Simulation summary

vdW-DF-cx run on tetragonal Au5Pt4 (I4/mmm, no. 139) finished: cell volume per atom = 16.2 Å³ per atom
r²SCAN run on monoclinic AlGaBaO4 (C2, no. 5) finished: cell volume per atom = 15.4 Å³ per atom
HSEsol run on tetragonal In3AgSb2Te2 (P-4m2, no. 115) finished: cell volume per atom = 33.4 Å³ per atom
PBEsol run on orthorhombic RhNb5Ta6 (Immm, no. 71) finished: cell volume per atom = 17.2 Å³ per atom
r²SCAN+rVV10 run on orthorhombic SnZnSrSe4 (Fdd2, no. 43) finished: cell volume per atom = 27.8 Å³ per atom
r²SCAN run on NbSiAs (P4/nmm) finished: cell volume per atom = 16.2 Å³ per atom [measured: volume 16.04 Å³/atom (diffraction)]
HSE06+D3 run on tetragonal AlBe2AgTe4 (I-42m, no. 121) finished: cell volume per atom = 25.0 Å³ per atom
r²SCAN+rVV10 run on rhombohedral ordered CaSe0.75S0.25 (R3m, no. 160) finished: cell volume per atom = 33.8 Å³ per atom
r²SCAN run on orthorhombic CrCa3N3 (Cmcm, no. 63) finished: cell volume per atom = 15.4 Å³ per atom [measured: volume 15.72 Å³/atom (diffraction)]
HSE06 run on monoclinic InSc3S6 (C2/c, no. 15) finished: cell volume per atom = 21.9 Å³ per atom
r²SCAN+rVV10 run on InAsO3 (Pnma) finished: cell volume per atom = 12.4 Å³ per atom
r²SCAN run on tetragonal Na2CsAsO4 (I-42m, no. 121) finished: cell volume per atom = 16.7 Å³ per atom